DFT results

According to r²SCAN+U, lead manganite (P4mm) has a V/N of 12.1 A^3/atom.
At the r²SCAN level, CaNiN (P42/mmc) shows a V/N of 14.6 A^3/atom. When it is measured, the volume is 14.98 Å³/atom (diffraction).
At the r²SCAN+rVV10 level, H3SeY2 (P4/nmm) shows a V/N of 14.2 A^3/atom.
According to r²SCAN, thulium carbodiimide (C2/m) has a V/N of 12.1 A^3/atom.
According to r²SCAN, Li2O6SnTe (C2) has a V/N of 11.7 A^3/atom. When Li2O6SnTe (Pnn2) is measured, the volume is 10.89 Å³/atom (diffraction).
At the r²SCAN level, calcium magnesium silicide (P6_3/mmc) shows a V/N of 22.8 A^3/atom. When CaMgSi (Pnma) is measured, the volume is 22.68 Å³/atom (100 K, diffraction).
At the r²SCAN level, zirconium germanate (I4_1/a) shows a V/N of 10.5 A^3/atom. Measurements on ZrGeO4 (I41/a) find a volume of 10.41 Å³/atom (diffraction).
At the r²SCAN level, Au4Hf3Ru2 (I4/mmm) shows a V/N of 17.5 A^3/atom.
At the r²SCAN+rVV10 level, zircon-type scandium vanadate shows a V/N of 11.6 A^3/atom. In experiments on ScVO4 (I41/amd), the volume is 11.72 Å³/atom (diffraction).
At the r²SCAN+rVV10 level, AlAs4Ga2In (Pmn2_1) shows a V/N of 23.8 A^3/atom.
According to r²SCAN, tantala (I4_1/amd) has a V/N of 13.8 A^3/atom. As measured, Ta2O5 (Pmmm) has a volume of 12.73 Å³/atom (diffraction).
At the r²SCAN level, FeSb2 (Pnnm) shows a V/N of 21.1 A^3/atom. When FeSb2 (Pnnm) is measured, the volume is 20.94 Å³/atom (diffraction).
At the r²SCAN level, GeIr3Sr2 (R-3m) shows a V/N of 19.1 A^3/atom.
At the PBE level, PdCu5 (P-6m2) shows a V/N of 12.7 A^3/atom.
At the vdW-DF3-opt2 level, Cl2La2P (R-3m) shows a V/N of 28.4 A^3/atom.
At the r²SCAN level, CsF7Sb2 (C2/c) shows a V/N of 18.3 A^3/atom. Measurements on CsF7Sb2 (C2/c) find a volume of 18.57 Å³/atom (diffraction).